Simulation summary

PdIr2Ti3 in P4/mmm, #123, (101) surface plane, d_slab = 11.1 Å by r2SCAN meta-GGA -> surface energy 2.38 J/m²
LaNiCuSi2 in P4/nmm by DFT (PBEsol) (remark: without LO-TO splitting) -> highest zone-center phonon frequency 334 cm⁻¹
Sr2RbCsCl6 in Cmmm, #65 by PET-OMat-S+D3(BJ) (machine-learned potential) -> bulk modulus 22 GPa
Ga2Pd2ScLa in P-3m1, #164, (10-10) surface plane, d_slab = 15.4 Å by HSE06 hybrid DFT -> work function 4.19 eV
Rh3S8 in R-3, neutral S vacancy (3-fold site), 33-atom cell by r2SCAN meta-GGA -> density of states within about 0.4 eV of the Fermi level 0.290 states/eV per atom
GaCoRuMn in F-43m, #216, neutral Ru_Co, 32-atom cell, chemical potentials of the pure elements by r2SCAN meta-GGA (remark: doubtful) -> formation energy -0.51 eV
GaAlSe3 in Cmc21, sheet, 2 layers by TASK -> electron affinity 3.28 eV
Bi2Ba in I41/amd, #141 by DFT (PBEsol) -> bulk modulus 41 GPa
BeSr2P2 in Cmc21, #36, neutral Li_i, 30-atom cell, chemical potentials of the pure elements by PET-OMat-S (machine-learned potential) -> formation energy 0.08 eV
Nb4Mo5 in P-3m1, W substituting for Nb (next to 8 Mo and 6 Nb), 1 in 16 by r2SCAN meta-GGA -> lattice constant a 4.524 Å, lattice constant c 8.387 Å, mean distance from the doped site to its 14 nearest neighbours 2.952 Å, change in volume per atom -0.362 %
BiSn6Ni in C2/m, #12, (110) surface plane, d_slab = 10.3 Å by r2SCAN+rVV10 -> work function 4.30 eV
MoV in Pmmn, #59 by r2SCAN meta-GGA -> density of states within about 0.2 eV of the Fermi level 0.801 states/eV per atom
HfTa5Ag2 in P-4m2 by PET-OMAD-S (machine-learned potential) -> bulk modulus 168 GPa
Sn3Si13 in Pm, Ga substituting for Sn (site 2 of 3), 1 in 6 by HSE06 hybrid DFT -> computed gap between filled and empty levels 0.000 eV
WMoS3Se in C2/m, sheet, 2 layers by rVV10 -> hole mass (harmonic mean over directions) 1.314 m_e
Al3AgNi2 in P3m1, #156, neutral V_Al (site 2 of 3), periodic cell with 24 atoms by optB86b-vdW -> density of states within about 0.4 eV of the Fermi level 0.555 states/eV per atom
CdVI4 in C2/m, #12, 2D form, 2L by HSE06+D3 -> mean distance to the nearest neighbour 2.889 Å, height between the outermost atoms 10.32 Å, mean spacing of the layers 6.969 Å
TaY4N5 in I4, #79 by HSE06 hybrid DFT -> density of states within about 0.2 eV of the Fermi level 0.202 states/eV per atom
GaPd5Mn in P4/mmm, #123 by DFT (PBEsol) -> net spin moment of the cell 15.93 μB, largest spin moment on one atom 3.847 μB
SrBaF2 in R-3m, #166, (11-20) surface plane, d_slab = 11.0 Å by HSE06 hybrid DFT -> work function 2.15 eV
Sn3Au4Sb in Pmm2, #25 by r2SCAN meta-GGA -> density of states within about 0.4 eV of the Fermi level 0.419 states/eV per atom
anti-CdI2-type Ti2O in P-3m1, Mn substituting for Ti, 1 in 18 by r2SCAN+rVV10 -> density of states within about 0.4 eV of the Fermi level 0.411 states/eV per atom, spin polarisation near the Fermi level 17.20 %, net spin moment of the cell 3.735 μB, largest spin moment on one atom 3.691 μB
Sn2Pd3Ag3 in Pmm2, #25 by GAM -> computed band gap 0.00 eV
Sn4Pb4S4Te3Se in Cm, #8 by N12 -> formation energy -0.34 eV per atom
Ga2Au4Y3 in C2/m, #12, (001) surface plane, d_slab = 7.7 Å by HISS+SOC -> work function 4.05 eV
Ru2Si in Pnma, #62, Fe_Si, 1 in every 8 substituted by optB88-vdW (remark: doubtful: it includes the strain energy of another functional's geometry) -> substitution energy 1.28 eV
brownmillerite In2Ba2O5 by HSE06 hybrid DFT -> computed widest gap near the Fermi level 2.188 eV, computed gap between filled and empty levels 2.188 eV [expt.: optical gap 2.94 eV (at an unstated temperature, by diffuse reflectance spectroscopy, on a polycrystal)]
AlZn2AgTe4 in I-42m, #121, In_Al, 1 in every 4 substituted by SevenNet-l3i5 (machine-learned potential) -> substitution energy 0.40 eV
InIrY2 in P4/mmm, #123, (110) surface plane, d_slab = 4.9 Å by r2SCAN+SOC (remark: doubtful: it includes the strain energy of another functional's geometry) -> surface energy 1.00 J/m²
In6NiMgSr2 in P-3m1, #164, (10-10) surface plane, d_slab = 17.9 Å by r2SCAN meta-GGA (remark: doubtful) -> density of states within about 0.2 eV of the Fermi level 0.506 states/eV per atom
Mg2YCu2Ge2 in R-3m by DFT (PBEsol) (remark: without LO-TO splitting) -> highest zone-center phonon frequency 278 cm⁻¹
Ti3Hf2Ge4 in P21/c, #14, (010) surface plane, d_slab = 6.8 Å by DFT (PBEsol) -> density of states within about 0.2 eV of the Fermi level 0.954 states/eV per atom